Nb2Fe [P42/mnm] / GGA-PBEsol / volumetric mass density: 8.86 g/cm^3 / energy relative to competing phases: 41 meV/atom / total density of states (TDOS) at EF: 1.02 per eV per atom
La₆Mg₅Ti₅O₂₄ [#2] / HSE06 / calculated band gap: 4.10 eV
MgSi5 [P21/m] / r²SCAN / ΔHf: 0.08 eV per atom
Zn₃Be₂O₅ [#47] / r²SCAN / volumetric mass density: 5.07 g/cm^3 / energy relative to competing phases: 206 meV/atom / crystal binding energy relative to isolated atoms: 4.59 eV per atom
V₅Ru₂Pt₃ [#10] / r²SCAN / ΔHf: -0.50 eV per atom
Cd2Zn3O5 [Cmc21] / r²SCAN / ΔHf: -1.42 eV per atom
La₄NiZr₂N₇ [#71] / r²SCAN / bulk modulus B0: 121 GPa
Fr4SrCdTe4 [I222] / HSE06 / calculated band gap: 2.48 eV
Cu₂GeO₄ [#12] / r²SCAN+U / total magnetic moment per atom: 0.00 μB/atom
Mn₂VS₄ [#12] / r²SCAN+rVV10 / ΔHf: -1.08 eV per atom
La₄SbO₄I [#12] / r²SCAN / G: 33 GPa / Young's modulus (Y): 86 GPa
ScNb₃C₃ [#1] / r²SCAN / volumetric mass density: 6.50 g/cm^3 / crystal binding energy relative to isolated atoms: 7.32 eV per atom / total density of states (TDOS) at EF: 0.28 per eV per atom
Fe₄Os₃Ir₉ [#223] / r²SCAN / maximum atomic magnetic moment μ_max: 3.05 μ_B / Js: 0.00 T / magnitude of the spin polarization at the Fermi level: 0.00 % / energy advantage of parallel spin alignment over the best alternative arrangement: -86 meV per magnetic atom
La₂₀Mn₈AgC₁₂Sb₇ [#225] / r²SCAN (remark: the magnetic order is undecided) / maximum atomic magnetic moment μ_max: 2.11 μ_B / Js: 0.00 T / magnitude of the spin polarization at the Fermi level: 0.00 % / energy advantage of parallel spin alignment over the best alternative arrangement: -4 meV per magnetic atom
aluminium nitride [#136] / HSE06 / calculated smallest direct band-gap energy Eg,dir: 5.20 eV [experiment: AlN (F-43m): smallest direct gap 5.93 eV (film, spectroscopic ellipsometry)]
Zn3NiS5 [Pmn21] / r²SCAN+rVV10 / maximum atomic magnetic moment μ_max: 1.23 μ_B / Js: 0.00 T / magnitude of the spin polarization at the Fermi level: 0.00 % / energy advantage of parallel spin alignment over the best alternative arrangement: -26 meV per magnetic atom
MgCu₂Ag [#143] / r²SCAN / volumetric mass density: 7.24 g/cm^3 / energy relative to competing phases: 25 meV/atom / crystal binding energy relative to isolated atoms: 3.17 eV per atom / total density of states (TDOS) at EF: 0.36 per eV per atom
Rh₅BeAl₄ (110) [#123] / r²SCAN / surface energy per unit area: 2.22 J/m^2
Zr₃Se₇ [#12] / r²SCAN+rVV10 / volumetric mass density: 5.26 g/cm^3 / crystal binding energy relative to isolated atoms: 5.11 eV per atom
MnSi2 [P4/mmm], double counting: fixed, bands: r2scan, kelvin: 600 / r²SCAN+DMFT at 600 K with a fixed double counting / magnetic-ion share of the DMFT DOS at the gap edge where that share is smaller (0 if gapless or if a wide band sets the gap): 0.00 %
CaTiInSi₂ [#36] / r²SCAN / average volume per atom: 20.7 Å³ per atom
Mn₂Al₅ [#194] / r²SCAN / ΔHf: -0.23 eV per atom
Y₂ZrO₅ [#62] / r²SCAN / total magnetic moment per atom: 0.00 μB/atom
Al₂Ge₂TeSe [#160] / r²SCAN+rVV10 / volumetric mass density: 4.30 g/cm^3 / energy relative to competing phases: 19 meV/atom / crystal binding energy relative to isolated atoms: 3.91 eV per atom
Sc₂Pd₅Bi₃ [#7] / r²SCAN+rVV10 / total magnetic moment per atom: 0.00 μB/atom
Na₂SnTeO₆ [#14] / r²SCAN / ΔHf: -1.64 eV per atom
MnZr3N5 [P63/mmc] / r²SCAN / average volume per atom: 12.0 Å³ per atom
InTiN₂ [#143] / r²SCAN / average volume per atom: 12.9 Å³ per atom
Rb₂K₄CdP₂Te [#166] / HSE06 / calculated band gap: 1.54 eV
CoPd₂Be₃ [#164], double counting: fixed, bands: pbesol, kelvin: 600 / PBEsol+DMFT at 600 K with a fixed double counting / magnetic-ion share of the DMFT DOS at the gap edge where that share is smaller (0 if gapless or if a wide band sets the gap): 0.00 %
Sc₂GeSe₄ [#227] / HSE06 / calculated smallest direct band-gap energy Eg,dir: 1.29 eV / calculated E_gap with SO coupling: 1.21 eV
Cs3Au3Bi2 [P21/m] / HSE06 / calculated smallest direct band-gap energy Eg,dir: 1.57 eV / calculated E_gap with SO coupling: 1.56 eV